DFT results

Task: estimate the PBE result for ordered Nb0.5Ta0.5VSi2 (#25) (remark: doubtful: it includes the strain energy of another functional's geometry).
Answer: energy of formation -0.29 eV/atom

Task: estimate the PET-MAD-S 1.6 (machine-learned potential) result for Ga4AlSb5 (I-4m2).
Answer: energy of formation -0.24 eV/atom

Task: estimate the PET-OMat-S (machine-learned potential) result for Al2 Cu1 Pt1 (#99).
Answer: energy of formation -0.37 eV/atom

Q: What does PBE give for Fe1 In2 Mn1 O6 (#187)?
A: The energy of formation is -1.50 eV/atom.

Task: estimate the LAK result for ordered SnS0.5Se0.5 (#166) (remark: doubtful: it includes the strain energy of another functional's geometry).
Answer: energy of formation -0.28 eV/atom

Task: estimate the LDA result for Al1 As1 P1 Sb1 (#156).
Answer: energy of formation -0.05 eV/atom

Task: estimate the LDA result for O6 Pb2 Sn1 Ti1 (#123) (remark: doubtful: it includes the strain energy of another functional's geometry).
Answer: energy of formation -2.13 eV/atom

Task: estimate the PBE+D3(BJ) result for ordered BiSbSe0.5Te2.5 (#8).
Answer: energy of formation -0.20 eV/atom

Q: What does PBEsol give for Cd3 S1 Se2 (#139)?
A: The energy of formation is -0.48 eV/atom.

Q: What does PBEsol give for Ni4 O8 Si1 Ti1 (#216)?
A: The energy of formation is -1.61 eV/atom.

Task: estimate the LAK result for Zr2AlC MAX phase (remark: doubtful: it includes the strain energy of another functional's geometry).
Answer: energy of formation -0.73 eV/atom

Q: What does PBEsol give for C1 N1 Nb1 Ti1 (#123)?
A: The energy of formation is -1.20 eV/atom.

Q: What does r2SCAN+rVV10 give for As1 Bi1 Te2 (#156)?
A: The energy of formation is -0.08 eV/atom.

Task: estimate the PBE+U result for Ba6 Ir1 Mn5 O18 (#156).
Answer: energy of formation -2.40 eV/atom

Measurements on TaMn2 (P63/mmc) find a formation enthalpy of -43 kJ/mol (give or take 0.026, by direct synthesis calorimetry).
Task: estimate the LAK result for C14 TaMn2 (remark: doubtful: it includes the strain energy of another functional's geometry).
Answer: energy of formation 0.32 eV/atom

In the lab, Ni3Sn (P63/mmc) shows a formation enthalpy of -97.3 kJ/mol (298 K).
Q: What does PBE give for Ni3Sn (Fm-3m)?
A: The energy of formation is -0.03 eV/atom.

Task: estimate the PBEsol result for S1 Se1 Zr1 (#74) (remark: doubtful: it includes the strain energy of another functional's geometry).
Answer: energy of formation -1.54 eV/atom

Q: What does PBE give for ordered Cd0.5Zn0.5S0.5Se0.5 (#160)?
A: The energy of formation is -0.68 eV/atom.

Q: What does r²SCAN give for Bi1 Ga6 Sb5 (#115)?
A: The energy of formation is -0.19 eV/atom.

Task: estimate the PBEsol result for C2 Ta1 Ti1 (#166).
Answer: energy of formation -0.85 eV/atom

Task: estimate the PET-OMat-S (machine-learned potential) result for Cu1 In1 Ni1 Pd1 (#216).
Answer: energy of formation -0.19 eV/atom

Q: What does rev-vdW-DF2 give for ordered Sn0.25Ge0.75Se0.5S0.5 (#6)?
A: The energy of formation is -0.37 eV/atom.

Task: estimate the LAK result for ordered In0.25Ga0.5Al0.25Sb (#8) (remark: doubtful: it includes the strain energy of another functional's geometry).
Answer: energy of formation -0.22 eV/atom

In experiments on FeSi (P213), the formation enthalpy is -78.5 kJ/mol, or -0.407 eV per atom (at 298 K, by metal solution calorimetry).
Task: estimate the PBE result for ε-FeSi (#198).
Answer: energy of formation -0.49 eV/atom